A (11-20) film of NbB2 (niobium diboride) (approximately 9 Å thick, with Hf on the outermost Nb sites) was studied in PBEsol, where its workfunction equals 4.5 eV.
Within r²SCAN, a (001) film of Fe1 Ni1 (approx. thickness: 9 Å, orientation: {110} (parent cubic basis), substitution: Mn for outermost Fe) is found to have a workfunction of 3.9 eV.
a (100)-oriented Co2 Ni1 Si6 surface [I4/mmm, #139] (7.5 Å thin film) was studied in PBEsol, where its workfunction equals 5.1 eV.
Experiment gives TaS2 (P63/mmc) a work function of 5.6 eV. Within PBE+D3(BJ), a sheet of 2H-TaS2 [P63/mmc] (2 layers) is found to have a workfunction of 5.9 eV.
a (010)-oriented Ir2 Mo1 Si2 Zr1 surface [Pmc21, #26] (14.5 Å thin film) was studied in r²SCAN+rVV10, where its workfunction equals 3.9 eV.
As measured, the (111) surface of Mo (Im-3m) has a work function of 4.55 eV (bcc, single crystal, (111) face). Within PBE, the (111) surface of Mo [Im-3m] (5.5 Å film) is found to have a workfunction of 4.0 eV.
A (110) film of Mg1 N2 Ta1 (approx. thickness: 9 Å, orientation: {100} (parent cubic basis), substitution: Zn for outermost Mg) was studied in WC (remark: doubtful), where its workfunction equals 3.1 eV.
Within PBEsol, the (10-10) surface of Mg2Sc [P63/mmc] (5.5 Å film) is found to have a workfunction of 3.5 eV.
Within r²SCAN, a (010)-oriented α-zirconium monosilicide surface [Pnma, #62] (7.6 Å thin film) is found to have a workfunction of 3.5 eV.
a (010)-oriented ordered Ta0.5Nb0.5Sb surface [Imm2, #44] (9.3 Å thin film) was studied in LAK, where its workfunction equals 4.6 eV.
Within PBE, an antimony-on-tungsten substitution (SbW) in a sheet of ordered W0.5Mo0.5Se2 (sublattice concentration 1/6) is found to have a workfunction of 5.0 eV.
a (111)-oriented Hg1 Pt3 surface [Pm-3m, #221] (11.6 Å thin film) was studied in r²SCAN, where its workfunction equals 5.2 eV.
A (0001) film of Zn (about 7 Å thick, with Al for the outermost Zn) was studied in WC, where its workfunction equals 3.7 eV.
Experimentally, the (001) surface of Al (Fm-3m) has a work function of 4.41 eV (fcc, (001) face). Within PBEsol, the (001) surface plane of Al (aluminum) (6.0 Å thin film) is found to have a workfunction of 4.3 eV.
Within PBE, a (10-10)-oriented Ca1 Ga2 surface [P63/mmc, #194] (3.9 Å thin film) is found to have a workfunction of 3.4 eV.
The (010) surface of Ti2CN [Pmmn] (8.5 Å film) was studied in r²SCAN, where its workfunction equals 3.4 eV.
Within PBEsol, the (010) surface of Ti2PtNiSi2 [P21/m] (5.6 Å film) is found to have a workfunction of 4.6 eV.
Within r²SCAN, a bromine-on-selenium substitution (BrSe) in a sheet of S1 Se1 Ti1 (25% Br doping) (remark: doubtful) is found to have a workfunction of 5.1 eV.
a (111)-oriented AuCu3-type LuGa3 surface (7.2 Å thin film) was studied in PBEsol, where its workfunction equals 4.2 eV.
Within PBE, a (100)-oriented La1 Pd2 Sb2 surface [P4/nmm, #129] (4.7 Å thin film) is found to have a workfunction of 4.2 eV.
Within revPBE, a (010)-oriented Ge2 Mo1 Si2 W1 surface [Amm2, #38] (7.0 Å thin film) is found to have a workfunction of 4.2 eV.
In experiments on Zr (P63/mmc), the work function is 4.13 eV (compact iodide-process wire after prolonged annealing, thermionic emission). a (0001)-oriented α-zirconium surface [P63/mmc, #194] (15.5 Å thin film) was studied in revPBE, where its workfunction equals 4.1 eV.
In experiments on the (001) surface of TaC (Fm-3m), the work function is 4.3 eV ((001) face, experiment quoted from Aizawa). Within PBE, a (001)-oriented B1 tantalum carbide surface (11.2 Å thin film) is found to have a workfunction of 3.6 eV.
Within PBE, a (100)-oriented Nb1 Si4 W1 surface [Cmmm, #65] (9.1 Å thin film) is found to have a workfunction of 4.2 eV.
Within PBE, a (11-20)-oriented Ga1 Hg2 Pb2 Pt1 surface [R-3m, #166] (4.7 Å thin film) is found to have a workfunction of 3.8 eV.
Experiment gives Cd (A3, P63/mmc) a work function of 4.1 eV. Within PBEsol+D3(BJ), a (0001)-oriented hcp cadmium surface [P63/mmc, #194] (15.9 Å thin film) is found to have a workfunction of 3.9 eV.
Within RPBE, a (10-10)-oriented Hf1 Ni2 Sb1 surface [P63/mmc, #194] (3.7 Å thin film) is found to have a workfunction of 3.1 eV.
The (11-20) surface plane of AgCrSe2 (silver chromium diselenide) [R3m, #160] (3.8 Å thin film) was studied in PBE, where its workfunction equals 4.8 eV.
Within rev-vdW-DF2, a sheet of BiI3-type vanadium(III) bromide (N = 2 layers) is found to have a workfunction of 5.7 eV.
The (110) surface of Re2AlB2 [Cmmm] (11.7 Å film) was studied in LDA, where its workfunction equals 5.1 eV.
A (111) film of Ir3 Nb1 (thickness ≈ 9 Å) was studied in PBEsol, where its workfunction equals 5.3 eV.
The (001) surface of WGe2 [I4/mmm] (12.4 Å film) was studied in revPBE, where its workfunction equals 4.4 eV.